DFT results

According to r²SCAN, Hf<sub>2</sub>MnCo<sub>3</sub> [R-3m] has a volume of 14 Å3/atom.
According to r²SCAN, TaSbO<sub>5</sub> [Cc] has a volume of 12 Å3/atom.
According to r²SCAN, FeB<sub>2</sub> [Pnma] has a volume of 7 Å3/atom. Experimentally, FeB2 (P6/mmm) has a volume of 8.12 Å³/atom (diffraction).
At the r²SCAN level, V<sub>5</sub>As<sub>4</sub> [I4/m] shows a volume of 15 Å3/atom.